- TiTaSnSe6 (P3m1): r²SCAN+D3(BJ) ρ<sub>calc</sub> 6.476 g/cm³, mean nearest-neighbour distance 2.614 Å, unit-cell parameter a 3.625 Å, lattice parameter c 18.50 Å, mean distance between the titanium site and the 6 closest atoms 2.567 Å
- MgCuAl (Imma): PET-OMAD-S (machine-learned potential) (remark: without LO-TO splitting) highest Γ-point phonon frequency 424 cm-1
- Cd5STe4 (R3m): r²SCAN volume 33 Å^3/atom
- ZnBr2 (P-3m1): r²SCAN+D3(BJ) volume 25 Å^3/atom; vs lab value: ZnBr2 (I41/acd): volume 29.42 Å³/atom (diffraction)
- Mg4TeSe3 (P-43m): GGA-PBEsol enthalpy of formation -1.1 eV per atom
- ZrSn<sub>5</sub>N<sub>8</sub> (R-3m): MS1 volume 13 Å^3/atom
- Pd<sub>3</sub>Zn (P-6m2): GGA-PBEsol phonon-limited in-plane resistivity ρ<sub>ab</sub> at 300 K 5.350 μΩ cm, phonon resistivity ρ<sub>ph</sub> parallel to c at T = 300 K 6.923 μΩ cm, electron-phonon mass enhancement parameter λ 0.155, electronic mean free path ℓ at 300 K 18.24 nm
- Mn<sub>2</sub>Au<sub>3</sub>Cu (P4/mmm): PBEsol+DMFT largest persistent d-electron local moment in the paramagnet 3.727 μ_B, largest unscreened (instantaneous) d-shell local moment 3.829 μ_B
- Y<sub>3</sub>Al<sub>2</sub>InN<sub>6</sub> (C2/m), with the lattice vectors of Y<sub>3</sub>Sc<sub>2</sub>InN<sub>6</sub>: r²SCAN (remark: without LO-TO splitting) highest Γ-point phonon frequency 650 cm-1
- La2AgCu3 (Pmm2): r²SCAN theoretical bandgap energy 0.0 eV
- RbK3Zn2Se4 (Cm): GGA-PBEsol electron band mass 0.23 mₑ
- HgAg<sub>2</sub>SiS<sub>4</sub> (I-42m): GGA-PBEsol G<sub>VRH</sub> 17.95 GPa, Young's modulus (Voigt–Reuss–Hill average) 49.50 GPa, elastic modulus C<sub>11</sub> 83.21 GPa, elastic modulus C<sub>12</sub> 60.53 GPa, elastic modulus C<sub>13</sub> 60.51 GPa